Computed values

[r2SCAN+rVV10] MgTl2Po2 (No. 72): V/N = 36.0 Å^3/atom
[r²SCAN] Ni2CoPdTe6 (No. 146): V/N = 22.2 Å^3/atom
[r²SCAN] CsNbO(SO4)2 (No. 62): V/N = 16.0 Å^3/atom; vs measured: volume 15.39 Å³/atom (diffraction)
[r²SCAN] CsRbTeF6 (No. 143): V/N = 18.8 Å^3/atom